First-principles data

alpha-silicon nitride, Bi_{Si} defect (site 2 of 2), on 1 of 12 sublattice sites by DFT (LDA) (remark: doubtful) -> total magnetization of the cell 0.487 μ_B, maximum local spin moment 0.105 μ_B
VWCN (space group R3m), (11-20) surface, 7.6 Å film by DFT-PBE -> electronic density of states near the Fermi level (within about 0.2 eV) 0.616 states/eV per atom
Al2AsP (space group P-4m2) by DFT-PBE -> mass per unit volume 2.996 g/cm³, mean nearest-neighbor separation 2.418 Å, As–neighbour distance averaged over the 4 closest atoms 2.462 Å, P–neighbour distance averaged over the 4 closest atoms 2.403 Å
cubic carbon (space group Fd-3m, no. 227) by DFT-PBE -> volume per atom 6 A^3/atom [observed: volume 5.67 Å³/atom (293 K, diffraction)]
(100)-oriented tetragonal AsBaCu2P surface (space group I4mm, no. 107), film 8.2 angstroms in thickness by DFT (r2SCAN) (remark: doubtful: it includes the strain energy of another functional's geometry) -> specific surface energy 0.6 J m-2
orthorhombic perovskite magnesium metagermanate by rigid-ion Morse (force field) -> volume per atom 9 A^3/atom [observed: MgGeO3 (C2/c): volume 10.88 Å³/atom (293 K, diffraction)]
Mo3TeSe5, sheet by DFT-PBEsol (remark: doubtful) -> valence band maximum below the vacuum level 5.1 eV
(0001)-oriented hexagonal germania surface, film 11.4 angstroms in thickness by DFT (r2SCAN) -> electron affinity 4.7 eV
(001)-oriented orthorhombic PdSn surface, film 9.4 angstroms in thickness by DFT-PBEsol -> specific surface energy 1.2 J m-2
GeSb2Te4, neutral Sb vacancy (site 1 of 2) in a sheet, 28-atom cell, from the pure elements by DFT (LDA) (remark: doubtful: it includes the strain energy of another functional's geometry) -> formation energy E_f 1.0 eV
δ-WN (space group P-6m2), (11-20) surface, 11.4 Å film by DFT (LDA) (remark: doubtful: it includes the strain energy of another functional's geometry) -> specific surface energy 2.3 J m-2
(001)-oriented orthorhombic Al2CuMg surface (space group Cmcm, no. 63), film 7.0 angstroms in thickness by DFT (r2SCAN) -> work function 4.0 eV
rhombohedral AlBBaO6Ti (space group R3, no. 146) by MACE-MPA-0 (machine-learned potential) (remark: doubtful: the cell and its end members may not have kept one structure) -> formation energy referenced to the R-3 phases of BaB2TiO6 and BaAl2TiO6 82.94 meV per atom
rhombohedral bismuth sodium titanate (space group R3, no. 146) by hybrid DFT (HSE06) -> calculated band gap 3.9 eV [observed: Bi0.5Na0.5TiO3 (rhombohedral perovskite, R3c): band gap 3.3 eV]
(110)-oriented rock-salt lead(II) selenide surface (space group Fm-3m, no. 225), film 17.6 angstroms in thickness by rSCAN -> electron affinity 3.8 eV [observed: PbSe (Fm-3m): electron affinity 4.2 eV]
tetragonal ordered Sn0.5Si0.25Ge0.25C (space group P-4m2, no. 115), neutral Sn_{Si} defect, 32 atoms/cell by HSE06@PBE -> calculated max. energy gap near E_F 2.089 eV, calculated gap between the highest occupied and lowest unoccupied levels 2.089 eV
(100)-oriented tetragonal BaGeLi2S4 surface (space group I-42m, no. 121), film 16.7 angstroms in thickness by DFT-PBE -> specific surface energy 0.4 J m-2
(111)-oriented cubic Cu3Ni surface (space group Pm-3m, no. 221), film 4.1 angstroms in thickness by MACE-MPA-0 (machine-learned potential) -> specific surface energy 1.4 J m-2
rhombohedral Co3Fe3LiSi4 (space group R3m, no. 160) by WC -> electronic density of states near the Fermi level (within about 0.4 eV) 0.735 states/eV per atom, degree of spin polarisation around E_F -46.04 %, maximum local spin moment 1.783 μ_B
monoclinic HfO8SiSn2 (space group C2/m, no. 12), Ge_{Sn} defect, on 1 of 6 sublattice sites by DFT-PBEsol (remark: doubtful: it includes the strain energy of another functional's geometry) -> substitution energy 0.1 eV
Ga5AlP3As3 (space group Pm) by DFT-PBEsol (remark: doubtful) -> average electron effective mass 0.31 m0
ferroelectric LiTaO3 (space group R3c), (11-20) surface, 10.3 Å film by hybrid DFT (HSE06) -> electron affinity 2.9 eV
BiRb3, (0001) film, thickness ~12 Å, K replacing the outermost Rb atoms by DFT (LDA) -> valence band maximum below the vacuum level 2.6 eV
SnSiO4 (space group I41/amd), (110) surface, 9.3 Å film by DFT-PBEsol -> electron affinity 6.2 eV
(11-20)-oriented rhombohedral ordered Cs0.5Na0.5F surface (space group R-3m, no. 166), film 9.5 angstroms in thickness by DFT (r2SCAN) (remark: doubtful: it includes the strain energy of another functional's geometry) -> specific surface energy 0.3 J m-2
(11-20)-oriented trigonal Al2AsInN2 surface (space group P3m1, no. 156), film 3.5 angstroms in thickness by r2SCAN+D3(BJ) -> electron affinity 3.6 eV
(10-11)-oriented rosiaite-type strontium metaantimonate surface, film 3.5 angstroms in thickness by DFT-PBEsol -> calculated minimum direct band gap 2.115 eV
trigonal AsGa3PSb (space group P3m1, no. 156), Sn_{Ga} defect (next to 1 As and 3 P), on 1 of 12 sublattice sites by hybrid DFT (HSE06) -> calculated gap between the highest occupied and lowest unoccupied levels 0.000 eV
AgGaTe2 (space group I-42d), (110) surface, 11.1 Å film by DFT-PBEsol -> valence band maximum below the vacuum level 5.2 eV
MgO (space group F-43m), (110) surface, 8.2 Å film by rigid-ion Morse (force field) -> specific surface energy 1.3 J m-2 [observed: MgO (Fm-3m): surface energy 1.2 J/m² (single crystal, solid-vapour)]
(10-10)-oriented trigonal CHf2N2Zr surface (space group P-3m1, no. 164), film 5.6 angstroms in thickness by DFT-PBE -> mean nearest-neighbor separation 2.075 Å, extent of the slab's atomic coordinates along the surface normal 4.215 Å, minimum nearest-neighbour distance 2.036 Å
orthorhombic GeNiTi (space group Pnma, no. 62) by SevenNet-l3i5 (machine-learned potential) -> volume per atom 14 A^3/atom